DFT results

UIr3 in Pm-3m / DFT (r2SCAN) (remark: the magnetic order is undecided) / magnetic moment per atom: 0.13 μB per atom
Sr2Sb2O7 in Imma / DFT (r2SCAN) / E_ST (hole): 0.48 eV / separation between the STH level and the top of the valence band: 1.53 eV
ThSnBr6 in P4_2/m / r²SCAN+rVV10 / mean atomic volume: 31.1 Å^3/atom
Li2PbZnO4 in I-42m / r²SCAN+rVV10 / mean atomic volume: 12.0 Å^3/atom
PbO in P6_3mc / r²SCAN+rVV10 / formation energy from the elements: -0.99 eV atom⁻¹ [observed: PbO (red, P4/nmm): formation enthalpy -218.99 kJ/mol (298 K)]
TON-type SiO2 with 12 CH2 bridges / r²SCAN-D4 / calculated density: 1.72 g/cm³
KIr2Sb2 in I4/mmm / DFT (r2SCAN) / magnetic moment per atom: 0.00 μB per atom
guanajuatite (Bi2Se3) / hybrid DFT (HSE06) / computed bandgap: 1.53 eV [observed: Bi2Se3 (R-3m): band gap 0.3 eV (298 K)]
TiO2-II in Pbcn / r²SCAN+rVV10 / formation energy from the elements: -3.38 eV atom⁻¹ [observed: TiO2 (rutile, P42/mnm): formation enthalpy -3.26 eV/atom (298 K)]
10^20.5 cm⁻³ Al-doped 4H-SiC from growth at 1950 °C and anion share 1 / r²SCAN / log₁₀ of the hole density in cm⁻³: 20.50 / acceptor level measured from the valence-band edge: 0.160 eV / chemical potential excess over saturation: 0.0705 eV
Y2Zr3Si3 in Cmcm / DFT (r2SCAN) / formation energy from the elements: -0.79 eV atom⁻¹
Cs3LaAsO3(AsO4) in P3m1 / DFT (r2SCAN) / magnetic moment per atom: 0.00 μB per atom
NaInS2 in R-3m / DFT (r2SCAN) / mean atomic volume: 20.9 Å^3/atom [observed: volume 20.76 Å³/atom (diffraction)]
ScIn(AsO4)2 in P21/c, ion: Mn4+ / a hybrid's calculation of manganese's light (HSE06 ΔSCF on r²SCAN+U's structure, scaled to measurement) / photon energy of the ²E_g → ⁴A_2g line of tetravalent manganese: 1.80 eV
Au/Pd(100) grown at −2% strain, 318 K and 0.05 ML s⁻¹ / DFT (PBE) / step-descent barrier: 0.483 eV
TiN on 1.9 nm HfO2 and 0.7 nm SiO2, cap plane with 2 Zr, oxygen plane with 3 N, contact plane with 4 Mo / drift-diffusion with the PBEsol barrier (HSE06 oxide band edges) / Vth: 0.440 V / number of channel carriers per unit area: 3.69 10¹²/cm²